Simulation summary

| compound | space group | system | functional | calculated band gap [eV] | experimental value |
|---|---|---|---|---|---|
| Mg3Se2Te | I-4m2, No. 119 | - | DFT (LDA) | 1.85 | - |
| YZnSn2 | P4/nmm, No. 129 | (001) biaxial strain, ε = +0.5% | DFT-HSE06 | 0.00 | - |
| Hf2TiSb | P4/mmm, No. 123 | - | DFT-HSE06 | 0.00 | - |
| NOBrF4 | I4cm | at 3 GPa | DD-r²SCANH | 4.93 | - |
| MnScAlS2Se2 | P1 | - | DFT-HSE06 | 3.13 | - |
| TaSi2 | Cmcm | - | LDA+SOC | 0.00 | TaSi2 (P6422): band gap = 0 eV (a metal, no gap) |
| HgCdSSe | R3m, No. 160 | - | DFT-HSE06 | 0.75 | - |
| BaCa2Pb3S6 | C2/m, No. 12 | - | r²SCAN+SOC | 1.63 | - |